First-principles data

crystal, symmetry, system, theory, largest on-site spin moment [μB], lab value
Gd2Sn2O7, Fd-3m, +3.6% shear strain between [110] and [001], HSE06, 6.844, "unstrained Gd2Sn2O7 (pyrochlore, Fd-3m): ordered moment = 6 μB (for Gd, 0.1 K, powder neutron diffraction)"